{"formula": "ScZr4In5", "sg": "P4/mmm", "xc": "r²SCAN", "Im ε_inter at ħω = 3 eV": 16, "Im ε_inter at ħω = 5 eV": 13}
{"formula": "Sc2W3O12", "sg": "P2/c", "xc": "r²SCAN", "C11 [GPa]": 264, "C12 [GPa]": 78.0, "C13 [GPa]": 87.6, "C22 [GPa]": 196, "C23 [GPa]": 107, "C33 [GPa]": 189}
{"formula": "Al10Ge2O19", "sg": "Cmc2_1", "xc": "r²SCAN", "average electron effective mass [m0]": 0.72}
{"formula": "HfNb2Ge2", "sg": "P4/mbm", "xc": "r²SCAN", "avg. Im ε_inter for λ from 800 to 2500 nm": 41}
{"formula": "LaPdAs", "sg": "P63/mmc", "xc": "r²SCAN", "4s orbital population per As atom (occupied states)": 1.5, "DOS-weighted average of E − EF over occupied As 4s states [eV]": -11.55, "4p orbital population per As atom (occupied states)": 3.8, "DOS-weighted average of E − EF over occupied As 4p states [eV]": -3.43}
{"formula": "C14H16B2FeO4", "sg": "C2/m", "xc": "r2SCAN+rVV10", "volume [Å^3/atom]": 8.6, "expt.": "volume = 9.13 Å³/atom (150 K, diffraction)"}
{"formula": "BaCa2MgTe4", "sg": "Cmcm", "xc": "r2SCAN+rVV10", "magnitude of e²qQ/h at the Ca site [MHz]": 0.937, "highest NQR transition frequency for Ca [MHz]": 0.200, "zz component of the Mg electric-field-gradient tensor in its principal axis system [×10²¹ V/m²]": 0.158, "asymmetry parameter η of the Mg EFG tensor": 0.14, "magnitude of e²qQ/h at the Mg site [MHz]": 0.758, "highest NQR transition frequency for Mg [MHz]": 0.227}
{"formula": "Y10Ga3Bi3", "sg": "P-62m", "xc": "r²SCAN", "average net Bader charge per Y atom [e]": 1.32, "average net Bader charge per Ga atom [e]": -2.32, "average net Bader charge per Bi atom [e]": -2.00}
{"formula": "Sr2Ir5Ga4", "sg": "Fmmm", "xc": "r²SCAN", "modulus of rigidity [GPa]": 54.7, "elastic modulus [GPa]": 144, "Poisson's ratio": 0.31, "mass per unit volume [g/cc]": 11.3, "hydrostatic bulk modulus [GPa]": 125, "universal anisotropy index (5G_V/GR + KV/KR − 6)": 0.31}
{"formula": "PdRh2Te6", "sg": "P-31m", "xc": "r2SCAN+rVV10", "optical absorption per unit volume of a small spherical particle in water between 400 and 700 nm [μm²/μm³]": 15, "optical absorption per unit volume of a small spherical particle in water between 700 and 1350 nm [μm²/μm³]": 5.1}
{"formula": "Ni5V(PO4)6", "sg": "R3", "xc": "r2SCAN+U", "2p orbital population per O atom (occupied states)": 5.0, "VBM-referenced center of mass of the occupied O 2p partial DOS [eV]": -3.20}
{"formula": "h-BN-type ZnO", "sg": "P63/mmc", "xc": "r²SCAN", "electron density-of-states effective mass [m0]": 0.22, "effective DOS Nc (T = 300 K) [cm⁻³]": 2.5e+18, "energy separation to the next conduction band [eV]": 4.09, "effective mass of holes [m0]": 1.1, "hole DOS effective mass [m0]": 6.2, "effective valence band density of states (300 K) [cm⁻³]": 3.8e+20, "expt.": "ZnO (wurtzite, P63mc): hole mass = 0.59 m_e"}